Calculated properties

CoPd<sub>4</sub>Ni<sub>2</sub>Cu (space group #99) | PBEsol+DMFT | calculated band gap 0.00 eV
NbW7 (space group P4/mmm), +1.2% uniaxial strain along [110] | DFT-PBEsol | calculated band gap 0.00 eV
Co<sub>2</sub>PtSiGe (space group #38), at 4 GPa | v2-sregTM | calculated band gap 0.00 eV
Cu<sub>4</sub>In<sub>4</sub>Se<sub>7</sub>S (space group #44) | sX-LDA | calculated band gap 0.79 eV
CdHg3Zn4Se8 (space group P3m1) | r²SCANh | calculated band gap 0.73 eV
Sc<sub>4</sub>PbTe<sub>3</sub> (space group #221) | WC | calculated band gap 0.00 eV
Ne (space group #229), at 2 GPa | HSE06+D3 | calculated band gap 15.12 eV; vs measured: Ne (Fm-3m) at ambient pressure: optical gap 17.36 eV (n=1 exciton in VUV absorption)
LaHfNO<sub>2</sub> (space group #51), at 2.5 GPa | HSE06@PBE | calculated band gap 2.50 eV; vs measured: LaHfNO2 (Pnma) at ambient pressure: band gap 3.35 eV
NaTiHfTe<sub>4</sub> (space group #8) | OFR2 | calculated band gap 0.00 eV
Mo<sub>3</sub>Si<sub>4</sub>Ge<sub>2</sub> (space group #5) | SCAN+rVV10 (remark: doubtful: the gap is so narrow that the bands may be crossed or inverted) | calculated band gap 0.13 eV
BaCaTa<sub>2</sub>O<sub>6</sub> (space group #123) | DFT-PBEsol | calculated band gap 0.00 eV
SnAl<sub>2</sub>C (space group #166), fixed GaAl<sub>2</sub>C cell | hybrid DFT (HSE06) | calculated band gap 0.00 eV